1. rhombohedral In₅NP₄ (R3m): PET-OMAD-S+D3(BJ) (machine-learned potential) ΔHf -0.03 eV atom⁻¹
2. monoclinic V₄CrFe₃ (C2): DFT-HSE06 ΔHf 0.47 eV atom⁻¹
3. rhombohedral Cd₂Zn₅Se₇ (R3m): DFT-r2SCAN ΔHf -0.80 eV atom⁻¹
4. trigonal Tl₂AgIrCl₆ (P3̄m1): DFT-HSE06 ΔHf -0.86 eV atom⁻¹
5. TaTiCrRu (P4mm): r²SCAN+rVV10 (remark: doubtful: it includes the strain energy of another functional's geometry) ΔHf -0.34 eV atom⁻¹
6. chalcopyrite lithium indium telluride (I4̄2d): DFT-PBEsol ΔHf -0.58 eV atom⁻¹
7. cubic PbTaO₃ (Pm3̄m): DFT-HSE06 ΔHf -2.00 eV atom⁻¹
8. tetragonal PdCuAl₂ (P4/mmm): r²SCAN+D3(BJ)-ATM ΔHf -0.57 eV atom⁻¹
9. tetragonal Pt₄Zn₃Al (I4/mmm): DFT (LDA) ΔHf -0.71 eV atom⁻¹
10. trigonal TiCr₂SiC₄ (P3m1): DFT-PBEsol ΔHf 0.17 eV atom⁻¹
11. cubic K₂ZrRuO₆ (Fm3̄m): DFT-r2SCAN (remark: doubtful: a missing or small moment may come from starting with too little spin, or none) ΔHf -2.10 eV atom⁻¹
12. tetragonal RbCoSe₂ (I4̄m2): PET-OMat-S (machine-learned potential) ΔHf -0.50 eV atom⁻¹
13. Pd6In3Hf2Ga (Cmmm): DFT-r2SCAN ΔHf -0.66 eV atom⁻¹
14. hexagonal Ta₂CdC (P6₃/mmc): DFT-PBEsol ΔHf -0.40 eV atom⁻¹
15. NaGaIn2Cl6 (R-3): optB88-vdW ΔHf -1.56 eV atom⁻¹
16. monoclinic Sr₅N₂S₂ (C2/m): r²SCAN+SOC ΔHf -1.42 eV atom⁻¹
17. tetragonal HfSiSe₄ (I4₁/amd): DFT-PBEsol ΔHf -0.73 eV atom⁻¹
18. rhombohedral Y₂OH₄ (R3̄m): DFT-HSE06 ΔHf -1.36 eV atom⁻¹
19. rhombohedral Sc₂PO (R3̄m): N12 ΔHf -2.07 eV atom⁻¹
20. orthorhombic Hf₂Zr₂CN₃ (Pmm2): DFT-HSE06 (remark: doubtful: it includes the strain energy of another functional's geometry) ΔHf -1.67 eV atom⁻¹
21. monoclinic Ga₆P₃Sb₂As (Cm): DFT-PBEsol ΔHf -0.25 eV atom⁻¹
22. tetragonal Ni₃In (I4/mmm): r²SCAN+rVV10 ΔHf -0.03 eV atom⁻¹; vs experiment: Ni3In (P63/mmc): formation enthalpy -46.93 kJ/mol (298.15 K, experimental value quoted from Schmid)
23. RbNaHgF6 (P312): WC (remark: doubtful: a missing or small moment may come from starting with too little spin, or none) ΔHf -1.74 eV atom⁻¹
24. ZrNbV2N4 (Pmm2): DFT (LDA) (remark: doubtful: it includes the strain energy of another functional's geometry) ΔHf -1.57 eV atom⁻¹